DFT results

Crystal; Space group; Theory; Remark; Bulk modulus K [GPa]; observed
Fe5Sb4; I4/m; SevenNet-l3i5 (machine-learned potential); doubtful: it relaxed to a cell whose proportions differ from the given one's by over 8%; 63; -
Y4ZnPdAu2Al8; Cm; PET-MAD-S 1.6 (machine-learned potential); -; 88; -
Ti₂WB₂; P4/mbm, #127; PBEsol; -; 245; -
ZrCo2Ni4; I4/mmm; EAM (force field); -; 164; -
TaCo₂B₄; Immm, #71; PBEsol; -; 317; -
HfZr2CN2; I4/mmm; PBEsol; -; 263; -
FePtCu2; I-4m2; EAM (force field); -; 155; -
Cs₂MoOCl₅; I4mm, #107; PBEsol; -; 11; -
normal spinel MgGa₂O₄; -; r2SCAN; -; 187; bulk modulus = 192 GPa (spinel, single crystal, 298 K, calculated from measured stiffnesses)
KInF₃; R3̄, #148; PBEsol; -; 34; -
Ta₃Ru₂Al; P4/mmm, #123; SevenNet-l3i5 (machine-learned potential); -; 194; -
Sc₅Ru₄Au; P4/mmm, #123; PET-MAD-S 1.6 (machine-learned potential); -; 124; -
HfTe₃; P2₁/m, #11; rVV10; -; 37; bulk modulus = 45.3 GPa (295 K, high-pressure synchrotron powder diffraction)
CsRbMnI₆; F4̄3m, #216; PBEsol; -; 13; -
Fr₄NaLi₃Te₄; I4̄2m, #121; PET-MAD-S 1.6 (machine-learned potential); -; 13; -
BaSr3Ir4; Pm; PET-OMat-S (machine-learned potential); -; 56; -